{"compound": "HfBa2GeO6", "space_group": "Fm-3m", "method": "GGA-PBE", "E_form [eV atom⁻¹]": -2.7}
{"compound": "IrHfGe", "space_group": "Pnma", "method": "GGA-PBE", "cell volume per atom [A^3/atom]": 17}
{"compound": "LiZnN", "space_group": "Pnma", "method": "HSE06 hybrid DFT", "calculated band gap E_g [eV]": 1.9, "experimental value": "LiZnN (F-43m): band gap = 1.98 eV (photoacoustic spectroscopy)"}
{"compound": "LiCuFe2S4", "space_group": "I-4", "method": "r2SCAN meta-GGA", "E_form [eV atom⁻¹]": -0.7}
{"compound": "B33 NiZr", "space_group": "Cmcm", "system": "(010) face, nonmagnetic calculation", "method": "r2SCAN meta-GGA", "E_vac − E_F [eV]": 3.6}
{"compound": "MgBaPoTe", "space_group": "I2_12_12_1", "method": "HSEsol", "cell volume per atom [A^3/atom]": 37}
{"compound": "LaCuP2", "space_group": "I4/mmm", "method": "r2SCAN meta-GGA", "theoretical density [g cm⁻³]": 5.80, "energy relative to the most stable decomposition products [meV atom⁻¹]": 40, "atomization energy per atom [eV atom⁻¹]": 4.64, "density of states at the Fermi level [per eV per atom]": 0.23}
{"compound": "RbLi4Ca2Sb3", "space_group": "R-3m", "method": "r2SCAN meta-GGA", "theoretical density [g cm⁻³]": 3.50, "energy relative to the most stable decomposition products [meV atom⁻¹]": 31, "atomization energy per atom [eV atom⁻¹]": 2.79}
{"compound": "tetragonal double perovskite WCaSr2O6", "method": "r2SCAN meta-GGA", "magnetic moment [Bohr magnetons per atom]": 0.0}
{"compound": "PtSrH2", "space_group": "R-3m", "method": "HSE06 hybrid DFT", "calculated E_g (direct) [eV]": 1.87, "theoretical density [g cm⁻³]": 6.96, "energy relative to the most stable decomposition products [meV atom⁻¹]": 44}
{"compound": "Cs3As2Br9", "space_group": "P-3m1", "method": "diffusion Monte Carlo on cohesion (with LDA's fixed nodes)", "cohesive energy E_coh from diffusion quantum Monte Carlo [eV atom⁻¹]": 2.68}
{"compound": "TiF3", "space_group": "C2/c", "method": "r2SCAN+U", "maximum atomic magnetic moment μ_max [Bohr magnetons]": 0.72, "μ_0M_s [T]": 0.21, "energy by which FM order is favored over the best competing order [meV per magnetic atom]": 2}
{"compound": "Zr2TlNaSe5", "space_group": "P2_1/m", "system": "nonmagnetic calculation", "method": "r2SCAN+rVV10", "calculated band gap E_g [eV]": 0.9}
{"compound": "Be2Ni7Sc2Ca", "space_group": "R-3m", "method": "r2SCAN meta-GGA", "cell volume per atom [A^3/atom]": 13}
{"compound": "CuNbB2O6", "space_group": "R-3", "method": "r2SCAN meta-GGA", "E_form [eV atom⁻¹]": -2.3}
{"compound": "CuBiBaS3", "space_group": "Cmcm", "method": "HSE06 hybrid DFT", "calculated band gap E_g [eV]": 2.2}
{"compound": "monoclinic CoNa2SiO4", "method": "r2SCAN+rVV10", "cell volume per atom [A^3/atom]": 12}
{"compound": "Be2Zr", "space_group": "Fd-3m", "method": "GGA-PBE", "K_0 [GPa]": 110}
{"compound": "TiTlCl3", "space_group": "C2/c", "method": "r2SCAN+U+rVV10", "magnetic moment [Bohr magnetons per atom]": 0.0}
{"compound": "Re2TaB6", "space_group": "R-3m", "method": "r2SCAN meta-GGA", "cell volume per atom [A^3/atom]": 9}
{"compound": "PCl9", "space_group": "C2", "method": "r2SCAN+rVV10", "E_form [eV atom⁻¹]": -0.6}
{"compound": "Pt10Na3Si5", "space_group": "R32", "method": "r2SCAN meta-GGA", "E_form [eV atom⁻¹]": -0.7}
{"compound": "BaMg2F6", "space_group": "P-31m", "method": "HSE06 hybrid DFT", "magnetic moment [Bohr magnetons per atom]": 0.0}
{"compound": "ThReO8P", "space_group": "I-4m2", "method": "HSE06 hybrid DFT", "calculated band gap E_g [eV]": 3.8}
{"compound": "ZrRb2F6", "space_group": "P-3m1", "method": "r2SCAN+rVV10", "cell volume per atom [A^3/atom]": 17, "experimental value": "volume = 17.60 Å³/atom (diffraction)"}
{"compound": "Au2HgO2", "space_group": "C2/c", "method": "r2SCAN+rVV10", "cell volume per atom [A^3/atom]": 17}
{"compound": "Cr2V7B2C7", "space_group": "Cmmm", "method": "GGA-PBE", "elastic shear modulus [GPa]": 211, "elastic modulus [GPa]": 513}
{"compound": "TiFe6Co3", "space_group": "Cmmm", "method": "GGA-PBE", "magnetic moment [Bohr magnetons per atom]": 1.9}
{"compound": "Mn4PbO5", "space_group": "R-3m", "method": "r2SCAN+U", "calculated E_g (direct) [eV]": 1.06}
{"compound": "TiCa4N4", "space_group": "P-1", "method": "GGA-PBE", "cell volume per atom [A^3/atom]": 16, "experimental value": "volume = 15.77 Å³/atom (diffraction)"}
{"compound": "SnAg2BaS4", "space_group": "I222", "method": "r2SCAN+rVV10", "theoretical density [g cm⁻³]": 5.04, "energy relative to the most stable decomposition products [meV atom⁻¹]": -30, "atomization energy per atom [eV atom⁻¹]": 3.97, "experimental value": "density = 5.022 g/cm³ (orthorhombic, X-ray density)"}
{"compound": "SnZnLa", "space_group": "P-6m2", "system": "pair: Sn Zn", "method": "a learned potential, in random cells that it relaxed and DFT didn't", "E_ord (MLIP energies, cells relaxed with the MLIP and not DFT) [meV atom⁻¹]": 95}